Computed values

GGA-PBE run on Bi1 Li3 O4 (Pmn21) finished: volume = 12 Å³ per atom
optB88-vdW run on rock-salt VC (Fm-3m) finished: volume = 9 Å³ per atom; vs lab value: volume 9.14 Å³/atom (diffraction)
r2SCAN meta-GGA run on Ir2 O8 Ru1 W1 (Cmmm) finished: volume = 11 Å³ per atom
GGA-PBEsol run on Al1 Ga1 In6 N8 (P3m1), -3% axial strain in the [0001] direction finished: volume = 14 Å³ per atom
PET-OMat-S (machine-learned potential) run on Hf1 O4 V1 (Cmmm) finished: volume = 12 Å³ per atom
GGA-PBE run on C5 Ge2 Si4 Ta3 (Cm) finished: volume = 14 Å³ per atom
PET-OMAD-S (machine-learned potential) run on F2 Mo1 O4 Zr1 (Pmmm) finished: volume = 16 Å³ per atom
MACE-MPA-0 (machine-learned potential) run on Cu1 In1 O1 (Cmme) finished: volume = 18 Å³ per atom
MACE-MPA-0 (machine-learned potential) run on Ag1 Au1 Bi1 Pd1 (R-3m) finished: volume = 20 Å³ per atom
GGA-PBE run on Cu1 S2 Zn1 (P-4m2), -1% equibiaxial strain in (110) finished: volume = 19 Å³ per atom
PBE+D3(BJ) run on Nb1 Se1 Te1 (P-6m2), ordered P-6m2 structure with 35% unlike-atom pairs finished: volume = 23 Å³ per atom
rigid-ion Morse (force field) run on Mg1 O6 Sn2 Zn1 (R3), at 4 GPa finished: volume = 11 Å³ per atom
GGA-PBEsol run on Ti3VO8 (Cm), -2% biaxial strain in the (001) plane finished: volume = 11 Å³ per atom
rev-vdW-DF2 run on S4 Ta1 W1 (P-6m2) finished: volume = 19 Å³ per atom
GGA-PBEsol run on SnSiO4 (C2), +1.6% uniaxial strain along [010] finished: volume = 18 Å³ per atom
PET-MAD-S 1.6 (machine-learned potential) run on Os2 Si3 (Pbcn), +3% equibiaxial strain in (001) finished: volume = 15 Å³ per atom; vs lab value: unstrained Os2 Si3 (Pbcn): volume 13.74 Å³/atom (diffraction)